First-principles data

DFT (PBEsol) predicts that rock salt tantalum(IV) carbide (space group Fm-3m, cubic) (uniaxial [110] strain of +3%) has a density of states within about 0.2 eV of the Fermi level of 0.315 states/eV per atom, a mean Fermi velocity of 9.376 10⁵ m/s, a Drude plasma energy (mean over directions) of 8.195 eV, a resistivity times mean free path, ρλ (mean over directions) of 7.042 10⁻¹⁶ Ω m² and a uniaxial stress, positive in tension of 13.69 GPa. As measured, unstrained TaC (Fm-3m) has a plasma energy of 7.9 eV (fit to optical phase data).
DFT (PBEsol) predicts that Al3 Cu1 Pt1 Rh1 (space group Pmm2, orthorhombic) has a density of states within about 0.2 eV of the Fermi level of 0.450 states/eV per atom, a shear modulus (Hill average) of 22.98 GPa, a Young's modulus (Hill average) of 65.34 GPa, a Drude plasma energy (mean over directions) of 5.077 eV, a resistivity times mean free path, ρλ (mean over directions) of 11.74 10⁻¹⁶ Ω m² and a Poisson's ratio (Hill average) of 0.421.
r2SCAN+SOC gives C4 Si1 Ta1 V2 (space group P3m1, trigonal) ((10-10) in-plane biaxial strain of +2%) a density of states within about 0.2 eV of the Fermi level of 0.593 states/eV per atom, an energy relative to the unstrained cell of 11.15 meV/atom and a mean in-plane stress, positive in tension of 7.412 GPa.
AM05 gives Ag1 Ir2 Mg3 (space group P4/mmm, tetragonal) a density of states within about 0.2 eV of the Fermi level of 0.343 states/eV per atom.